First-principles data

| Formula | Space group | System | Theory | Remark | Calculated energy band gap [eV] | observed |
|---|---|---|---|---|---|---|
| TaSrNO2 | Pmc2_1 | +1% [010] uniaxial strain | HSE06 hybrid DFT | - | 2.3 | unstrained TaSrNO2 (alloy, I4/mcm): band gap 2.16 eV (diffuse reflectance) |
| chalcopyrite copper gallium telluride | - | +1% [110] uniaxial strain | HSE06 hybrid DFT | - | 1.3 | unstrained CuGaTe2 (chalcopyrite, I-42d): band gap 1.24 eV (direct) |
| CoMnV6 | Cmmm | at p = 2.5 GPa | HSE06 hybrid DFT | - | 0.0 | - |
| strontium aluminum niobate | P4/mmm | P4/mmm ordering, 67% unlike pairs | DFT (PBEsol) | - | 2.3 | - |
| RbH2I | Pmmn | - | SCAN+rVV10 | doubtful: it relaxed to a cell whose proportions differ from the given one's by over 8% | 4.9 | - |
| Pb2BaCs2Te4 | C2/m | - | GW (G₀W₀@HSE06) | - | 1.7 | - |
| Al3Te2Se2 | C2/m | +1.5% isotropic strain within the (100) plane | PBEsol+D4 | - | 0.0 | - |
| C14H24N2NiO15P4 | C2/c | at 1 GPa | PBEsol+DMFT | - | 3.1 | - |
| ZrSn2SSe5 | P3m1 | - | HSE06 hybrid DFT | - | 1.3 | - |
| Ni3PdTi2ZrP4 | Pm | - | DFT (PBEsol) | - | 0.0 | - |
| Sn3Ge2SiN8 | R3m | - | DFT-LDA | - | 0.7 | - |
| Pt12CoNi2 | I4/m | - | DFT (PBEsol) | - | 0.0 | - |
| Cu3AgPd2 | I4/mmm | I4/mmm ordering, 67% unlike pairs | HSE06 hybrid DFT | - | 0.0 | - |
| SnCuAu2 | P4/mmm | - | LDA (VWN) | - | 0.0 | - |
| MgHg3CdSe5 | C222_1 | - | HSE06 hybrid DFT | - | 0.8 | - |
| Bi3S3O2 | I4/mmm | at p = 2 GPa | HSE06+D3 | - | 0.7 | - |
| CdBH5 | C2/c | -1.5% isotropic strain within the (001) plane | SOGGA | - | 2.1 | - |
| ErZrBi | P4/nmm | at 1.5 GPa | HSE06 hybrid DFT | - | 0.0 | - |
| ZnAl2SnN4 | Pm | - | HSE06 hybrid DFT | - | 2.2 | - |
| Sn3AlLa12 | P4/mmm | - | r2SCAN meta-GGA | - | 0.0 | - |
| CuNCO | Cmcm | - | GW (G₀W₀@r²SCAN) | - | 2.9 | - |
| Ga5NiMoHf | Pmm2 | - | r2SCAN meta-GGA | - | 0.0 | - |
| PtCrF6 | P-1 | opposite spins on successive (001) layers | DFT (PBEsol) | doubtful: the gap is so narrow that the bands may be crossed or inverted | 0.1 | - |
| copper aluminum ditelluride | Ama2 | - | HSE06 hybrid DFT | - | 0.7 | CuAlTe2 (I-42d): band gap 2.18 eV (single crystal, 80 K, absorption edge from transmission and reflection) |